First-principles data

revPBE gives orthorhombic perovskite NaOsO$_3$ a spin moment of osmium of 0.81 Bohr magnetons. Measurements on it find an ordered moment of 1 μB (perovskite, for Os). vdW-DF3-opt2 predicts that LaOs$_2$ (P6$_3$/mmc) has a spin moment of osmium of 0.00 Bohr magnetons. r2SCANh gives RbOs$_2$O$_6$ beta-pyrochlore a spin moment of osmium of 0.88 Bohr magnetons. revTPSS predicts that CsOs$_2$O$_6$ (Fd$\bar{3}$m) has a spin moment of osmium of 0.00 Bohr magnetons.